{"compound": "BiPTe2", "space_group": "P3m1, No. 156", "method": "MACE-MPA-0+D3(BJ) (machine-learned potential)", "bulk modulus [GPa]": 44}
{"compound": "Ba2O3", "space_group": "I4_1md, No. 109", "method": "PBE", "bulk modulus [GPa]": 55}
{"compound": "NbHfN2", "space_group": "P4/mmm, No. 123", "method": "MACE-MPA-0 (machine-learned potential)", "bulk modulus [GPa]": 294}
{"compound": "wurtzite AlSb", "method": "LDA", "bulk modulus [GPa]": 57, "experiment": "AlSb (zincblende, F-43m): bulk modulus 58 GPa"}
{"compound": "HfTaC2", "space_group": "P4/mmm, No. 123", "method": "MACE-MPA-0 (machine-learned potential)", "bulk modulus [GPa]": 329}
{"compound": "Mn3LiNaO6", "space_group": "C2, No. 5", "method": "CHGNet 0.3.0 (machine-learned potential)", "bulk modulus [GPa]": 65}
{"compound": "Bi5GaIn4", "space_group": "R3m, No. 160", "method": "PET-MAD-S 1.6 (machine-learned potential)", "bulk modulus [GPa]": 35}
{"compound": "RuRh2Co3", "space_group": "P3m1", "method": "MACE-MPA-0 (machine-learned potential)", "bulk modulus [GPa]": 239}
{"compound": "GaIn2HgMg2", "space_group": "Pm, No. 6", "method": "MACE-MPA-0 (machine-learned potential)", "bulk modulus [GPa]": 38}
{"compound": "TaScBa2O6", "space_group": "P4/mmm, No. 123", "method": "SevenNet-l3i5 (machine-learned potential)", "bulk modulus [GPa]": 141}
{"compound": "PbCdLi2", "space_group": "Fm-3m, No. 225", "method": "LDA", "bulk modulus [GPa]": 46}
{"compound": "TaP", "space_group": "P-6m2, No. 187", "method": "PET-OMat-S (machine-learned potential)", "bulk modulus [GPa]": 197, "experiment": "TaP (I41md): bulk modulus 225 GPa (synchrotron XRD in a diamond anvil cell)"}
{"compound": "Au2NaCs", "space_group": "P4/mmm, No. 123", "method": "PBE", "bulk modulus [GPa]": 17}
{"compound": "Sn2Ni3La", "space_group": "P6/mmm, No. 191", "method": "PET-OMat-S (machine-learned potential)", "bulk modulus [GPa]": 102}
{"compound": "Ni3V13", "space_group": "P4/mmm, No. 123", "method": "MACE-MPA-0 (machine-learned potential)", "bulk modulus [GPa]": 197}
{"compound": "Nd2Se3", "space_group": "P-3m1", "method": "SevenNet-0 (machine-learned potential)", "bulk modulus [GPa]": 49}